DFT results

formula & space group & system & measured & theory & remark & result \\
\hline
Sc$_{2}$Pd$_{4}$ZnIn & R$\bar{3}$m & - & - & vdW-DF-cx & - & computed band gap 0.00 eV \\
Rb$_{3}$NbSe$_{3}$Te & Cmc2$_{1}$ & Cm order with 40% unlike pairs & - & MGGAC & - & hole mass (harmonic mean over directions) 1.459 m_e \\
Ga$_{6}$TeSe$_{2}$S$_{3}$ & P3m1 & - & - & rev-vdW-DF2 & - & reflectance at 589 nm 30.15 %; refractive index at 589 nm 3.427; extinction coefficient at 589 nm 0.165; refractive index at 193 nm 1.623; extinction coefficient at 193 nm 2.305 \\
CaYLi$_{2}$In$_{2}$ & P$\bar{3}$m1 & - & - & vdW-DF2 & doubtful: it includes the strain energy of another functional's geometry & formation energy -0.33 eV/atom \\
YTiPt$_{2}$ & P4/mmm & on the lattice of YHfPt2 & - & MS2 & - & density of states within about 0.2 eV of the Fermi level 0.768 states/eV per atom; mean Fermi velocity 3.896 10⁵ m/s \\
TiWMoCo & Imm2 & -0.5% uniaxial strain along [010] & - & PBEsol & - & net magnetic moment 0.21 μB/atom \\
Hf$_{3}$TiPt$_{6}$ & Amm2 & +1% biaxial strain in the (001) plane & - & mBEEF & - & density of states within about 0.2 eV of the Fermi level 0.473 states/eV per atom \\
iron disilicide & Cmce & +3% biaxial strain in the (100) plane & unstrained FeSi2 (Cmce): volume = 12.54 Å³/atom (diffraction) & r2SCAN & - & volume 12.8 Å³/atom \\
HfTiSi4 & F222 & -1.2% biaxial strain in the (001) plane & - & PBEsol & - & volume 14.5 Å³/atom \\
Hg$_{2}$ZnTe$_{3}$ & I4/mmm & - & - & PBEsol & - & elastic constant C33 102.3 GPa; elastic constant C44 16.97 GPa; Poisson's ratio (Hill average) 0.329; longitudinal speed of sound in a polycrystal 3.152 km/s; transverse speed of sound in a polycrystal 1.592 km/s; elastic Debye temperature 180.1 K \\
strontium orthoplumbate & I4/mmm & - & - & MACE-MPA-0+D3(BJ) (machine-learned potential) & without LO-TO splitting & highest zone-center phonon frequency 636 cm-1 \\
BaSrLaTaO6 & Cm & +3% uniaxial strain along [001] & - & r2SCAN & - & energy relative to the unstrained cell 7.322 meV/atom; uniaxial stress, positive in tension 5.145 GPa \\
Sc$_{4}$ZrAg & P4/mmm & - & - & rev-vdW-DF2 & - & density of states within about 0.2 eV of the Fermi level 1.542 states/eV per atom \\
Tl$_{8}$Al & I4/mmm & - & - & PET-OMat-S (machine-learned potential) & - & lowest optical phonon at the zone centre (negative if imaginary) 20.33 cm⁻¹ \\
Cd$_{5}$S$_{2}$SeTe$_{2}$ & I4mm & - & - & r2SCAN & - & volume 25.7 Å³/atom \\
Mg$_{2}$Ge$_{2}$P$_{3}$As & C2 & - & - & PET-MAD-S 1.6 (machine-learned potential) & - & formation energy -0.39 eV/atom \\
Pb$_{3}$Cd$_{2}$S$_{5}$ & I4/mmm & - & - & r²SCAN+rVV10 & - & hole mass (harmonic mean over directions) 0.241 m_e \\
Sr$_{2}$RuMnO$_{6}$ & P4/mbm & - & - & PBEsol & doubtful & energy relative to the I4/m order -22.29 meV/atom \\
Lu$_{8}$AsP$_{3}$Sb$_{4}$ & I4/mmm & on the lattice of Sc8AsP3Sb4 & - & r2SCAN & - & density of states within about 0.4 eV of the Fermi level 0.109 states/eV per atom \\
Zr2CoNiSi2 & R-3m & - & - & PET-OMat-S (machine-learned potential) & - & lowest optical phonon at the zone centre (negative if imaginary) 95.90 cm⁻¹ \\
MgTaRuIr & F$\bar{4}$3m & - & - & PBEsol & - & volume 15.0 Å³/atom \\
tin monosulfide & I4/mmm & - & SnS (herzenbergite, Pnma): density = 5.197 g/cm³ (calculated from cell, X-ray) & PBEsol & - & lattice constant a 4.037 Å; lattice constant c 12.59 Å; density 4.881 g/cm³; mean distance to the nearest neighbour 2.594 Å; shortest distance from Sn to another atom 2.594 Å \\
Ca$_{2}$BiI & P4/mmm & P2/m order with 67% unlike pairs & - & RPA@r²SCAN & - & energy relative to the R-3m order 51.66 meV/atom \\
BeMnS$_{2}$ & I$\bar{4}$2d & - & - & PBEsol & - & formation energy -0.80 eV/atom \\